Calculated properties

Crystal; Symmetry; Functional; Volume [Å³/atom]; observed
CsMo30Sb12P24; Pm, no. 6; r2SCAN+rVV10; 19.1; -
AuSbTeO6; C2; r²SCAN; 15.2; -
TlAl7Cr8Sb8O48; Cmm2, no. 35; r²SCAN; 10.2; -
ReRuAlSi2; P3m1, no. 156; r²SCAN; 14.7; -
Co3NiSi4; Pm, no. 6; r²SCAN; 11.5; -
Zn2SbN3; Cc, no. 9; r2SCAN+rVV10; 12.8; -
Y3Ni; C2/m, no. 12; r²SCAN; 26.9; -
RbBaBiTeO6; F-43m, no. 216; r2SCAN+rVV10; 15.2; -
TlBa6Lu2Ta3O18; I4/m, no. 87; r²SCAN; 14.8; -
BiReO5; P-1; rev-vdW-DF2; 16.5; -
InBF4; Pnma, no. 62; r²SCAN; 15.4; volume = 16.09 Å³/atom (diffraction)
Ge39TcTe8Se32; P1, no. 1; r²SCAN; 25.1; -
Y7AlGeSi7O28; P1, no. 1; PBE0; 12.6; -
NaAg2CuHf2O6; C2/m; r²SCAN; 14.2; -
Mg7HfSn7GeF48; R3, no. 146; r²SCAN; 13.8; -
Y2WO6; P212121, no. 19; r²SCAN; 13.0; volume = 12.98 Å³/atom (diffraction)
TaNi2Te2; Pnma, no. 62; optB88-vdW; 20.2; volume = 19.68 Å³/atom (diffraction)
ordered Mg0.5Hg0.5Te; R-3m, no. 166; r2SCAN+rVV10; 27.2; -
NdBeB2ON3; P31c, no. 159; r²SCAN; 9.5; -
Rb2Ga7Te; R-3m, no. 166; r2SCAN+rVV10; 28.3; -
BaSrPt; F-43m, no. 216; r2SCAN+rVV10; 34.9; -
Sr2HfTe4; Pbam, no. 55; r2SCAN+rVV10; 34.6; -
Mg14W14N28H; P-6; r²SCAN; 9.6; -
Tl2SiSe3; P-1, no. 2; r2SCAN+rVV10; 28.5; -